Simulation summary

Formula, Space group, System, experimental value, Theory, Remark, Result
BInN4Sc2, Pm, -, -, GGA-PBEsol, doubtful, direction-averaged optical dielectric constant 7.859; n_∞ (orientational average) 2.803
HfPd5, Cmmm, at the lattice parameters of Pd5Zn, -, r²SCAN, -, lowest zone-center optical phonon frequency (negative if imaginary) 119.6 cm^-1
Au2C2N2OS, Pm, at the lattice parameters of Ag2N2C2SO, -, rev-vdW-DF2, -, theoretical bandgap 1.6 eV
Hf2As, I4/mmm, -, -, GGA-PBEsol, -, bulk elastic modulus 132 GPa
Cd2HgSeTe2, Imm2, -, -, HSE, -, theoretical bandgap 0.9 eV
Cl4MgNaRb, I4mm, -, -, optB88-vdW, -, electron band mass 0.41 m0
As6Cd2Ge3Mg, C2, -, -, MS1, doubtful: it includes the strain energy of another functional's geometry, formation energy per atom -0.1 eV per atom
InLu2OSc, P4/mmm, at the lattice parameters of Y2ScInO, -, r²SCAN, -, "near-Fermi-level density of states (DOS, window half-width ≈ 0.2 eV) 0.794 states/eV per atom"
BaBi2O4, C2/m, +2.4% biaxial strain parallel to (100), -, HSE06+D3(BJ), -, theoretical direct band gap 3.665 eV; strain-induced change in total energy 5.397 meV per atom; direction-averaged in-plane stress σ_ip (positive for tension) 1.895 GPa
CHfSbZr, P-6m2, -, -, r²SCAN, -, intrinsic resistivity at 300 K 27 μΩ-cm
CeScSi, I4/mmm, -, "CeScSi (P-1): ordered moment 1.51 μB (for Ce, 1.5 K, neutron powder diffraction)", PBEsol+SOC, -, "near-Fermi-level density of states (DOS, window half-width ≈ 0.2 eV) 3.171 states/eV per atom; highest spin moment of any atom 0.573 μ_B; maximum absolute m_orb over all atomic sites 0.420 μ_B"
AuCu3, P63/mmc, -, -, HSE, -, "near-Fermi-level density of states (DOS, window half-width ≈ 0.2 eV) 0.248 states/eV per atom"